Computed values

Formula  Space group  Case  Theory  Remark  Result  observed
Mg2Hf2GeO8  C2, no. 5  -  r2SCAN meta-GGA  -  density 6.515 g/cm³; mean distance to the nearest neighbour 1.976 Å; lattice constant a 10.14 Å; lattice constant b 5.990 Å; lattice constant c 5.239 Å; β of the conventional cell 103.8 °  -
Cu2Al3  I4/mmm, no. 139  -  r2SCAN meta-GGA  -  resistivity times mean free path, ρλ (along c) 8.083 10⁻¹⁶ Ω m²  -
Nb3Sb  Pm-3n, no. 223  -  r2SCAN meta-GGA  -  density of states within about 0.4 eV of the Fermi level 0.670 states/eV per atom; shear modulus (Hill average) 88.72 GPa; Young's modulus (Hill average) 228.9 GPa; elastic constant C11 334.6 GPa; elastic constant C12 105.4 GPa; elastic constant C44 74.70 GPa  -
Hf3Sb2  R-3m  -  r2SCAN meta-GGA  -  lowest optical phonon at the zone centre (negative if imaginary) 38.22 cm⁻¹  -
MnFe2  Cmcm, no. 63  -  HSE06 hybrid DFT  without LO-TO splitting  top optical phonon 314 cm⁻¹  -
ZrPd2Sn  P6_3/mmc, no. 194  -  PET-OMAD-S (machine-learned potential)  -  elastic constant C44 47.91 GPa; Poisson's ratio (Hill average) 0.342; longitudinal speed of sound in a polycrystal 4.701 km/s; transverse speed of sound in a polycrystal 2.307 km/s; elastic Debye temperature 293.6 K  ZrPd2Sn (I4/mmm): Debye temperature 197 K (polycrystal, calorimetric, T³ term of the low-temperature specific heat)
anti-ThCr2Si2-type Gd2BiO2  -  +2% biaxial strain in (001), no Poisson relaxation  BLYP+U  -  net moment 2.8 μB per atom  -
SnHfTa2S8  P2/m, no. 10  -  DFT-LDA  -  density of states within about 0.4 eV of the Fermi level 0.404 states/eV per atom  -
Sc2S  P-3m1, no. 164  -  DFT (PBEsol)  without LO-TO splitting  top optical phonon 349 cm⁻¹  -
CaAg2S2  P-3m1, no. 164  -  DFT (PBEsol)  -  energy of formation -0.9 eV per atom  -
Ba2BiSbO2Te3  Cm, no. 8  -  r2SCAN+D3(BJ)  -  mean electron mass 0.28 electron masses  -
Cs2CaClI3  Immm, no. 71  -  DFT (PBEsol)  -  calculated band gap 4.1 eV  -
C2BiO3  C2/m, no. 12  -  MACE-MPA-0+D3(BJ) (machine-learned potential)  -  volume 15 Å³ per atom  -
MgScPtRh  F-43m  -  r2SCAN meta-GGA  doubtful: the average over energy may be far from the value at the Fermi level itself, and can even change the other way  density of states within about 0.2 eV of the Fermi level 0.452 states/eV per atom  -
ordered Ga0.8Al0.2P  Imm2, no. 44  -  DFT (PBEsol)  doubtful  mean electron mass 0.36 electron masses  -
PbHg3TeSe3  Cm, no. 8  -  r2SCAN meta-GGA  -  calculated smallest direct gap 1.130 eV  -
CoNiAg4  P4/mmm, no. 123  -  TM  doubtful: it includes the strain energy of another functional's geometry  energy of formation 0.3 eV per atom  -
BeCuAgGeTe4  I-4  -  HSE06 hybrid DFT  doubtful  calculated band gap 0.3 eV  -
Ti3S2Se4  P-3m1, no. 164  -  DFT-LDA  without LO-TO splitting  top optical phonon 373 cm⁻¹  -
Mg2ZnO3  P-3m1, no. 164  -  DFT-LDA  -  volume 9 Å³ per atom  -
AgBa2ReO6  Fm-3m, no. 225  -  HSE06 hybrid DFT  -  energy of formation -1.9 eV per atom  -
Mg2CuSn  F-43m, no. 216  lattice fixed to that of Li2CuSn  DFT (PBEsol)  without LO-TO splitting  top optical phonon 349 cm⁻¹  -
Sn4PbS2Se3  Imm2  at 1 GPa  HSE06 hybrid DFT  -  volume 26 Å³ per atom  -
Zr6WPt  I4/mmm  at 3 GPa  HSE06 hybrid DFT  without LO-TO splitting  top optical phonon 215 cm⁻¹  -
Ag4TiTe4  I-42m  -  PET-OMAD-S+D3(BJ) (machine-learned potential)  -  volume 27 Å³ per atom  -
Sr4BiMoH4  Cmmm, no. 65  -  r2SCAN meta-GGA  -  volume 23 Å³ per atom  -
ordered AlAs0.2Sb0.8  Imm2, no. 44  -  HSE06 hybrid DFT  -  calculated smallest direct gap 1.585 eV  -
CaRhCoP2  I-4m2  +3% shear strain between [110] and [001]  r2SCAN meta-GGA  without LO-TO splitting  top optical phonon 363 cm⁻¹  -
Hf2CS  R-3m, no. 166  -  HSEsol  -  density of states within about 0.2 eV of the Fermi level 0.243 states/eV per atom; mean Fermi velocity 4.747 10⁵ m/s  -
SnGe3C2  Cm  at 2 GPa  SevenNet-0 (machine-learned potential)  doubtful: it relaxed to a cell whose proportions differ from the given one's by over 8%  lowest optical phonon at the zone centre (negative if imaginary) 51.95 cm⁻¹  -
CaPtWO6  P312  -  vdW-DF-C09  -  volume 13 Å³ per atom  -
MgBeSbH  P3m1, no. 156  -  rSCAN  -  volume 15 Å³ per atom  -